DFT results

Calculations on intermetallic Co3Fe2Ni5 (space group #123) with PBE yield a volume of 11.3 Å³/atom.
Calculations on ordered Sn0.75Si0.25 (space group #115) (biaxial ε∥ = -4.5%, (100) plane) with PBE yield a volume of 30.4 Å³/atom.
Calculations on 1T-SnSe2 with PBE+D3(BJ) yield a volume of 25.6 Å³/atom. In experiments on it, the volume is 25.74 Å³/atom (diffraction).
Calculations on the cadmium aluminum niobium sulfide Cd2AlNbS6 (space group #146) (biaxial ε∥ = +0.75%, (11-20) plane) with PBE yield a volume of 21.8 Å³/atom.